Simulation summary

## CdSnF6 in Fm-3m, #225, at 16 GPa
DFT (r2SCAN) results
V/N: 15.8 Å³/atom
expt.: CdSnF6 (R-3) at ambient pressure: volume = 15.06 Å³/atom (diffraction)

## BaRu2AsP in I4mm, #107
HISS results
DOS within ~0.2 eV of E_F: 0.224 states/eV per atom

## LaNi2PC in Cmcm, #63
DFT (PBEsol) results
ΔE_f: -0.50 eV/atom

## AuAlS2 in P2/c, #13, uniaxially strained by +2.25% along [001], zero transverse strain
DFT (PBEsol) results
lowest q = 0 optical phonon frequency ν_opt (minus sign if imaginary): 46.75 cm-1

## C11b MoGe2, uniaxial strain ε = -1.2% along [100]
DFT-LDA results
V/N: 14.6 Å³/atom
expt.: unstrained MoGe2 (Pnma): volume = 15.65 Å³/atom (diffraction)

## Au3B2 in R-3c, #167
vdW-DF-C09 results
V/N: 13.4 Å³/atom

## MgLa2ZrO6 in R-3, #148
LDA (VWN) results
direction-averaged hole mass m_h (harmonic mean): 1.098 mₑ

## FeSnSi in I4/mmm, #139
DFT (r2SCAN) results
magnetization M: 0.38 μB/atom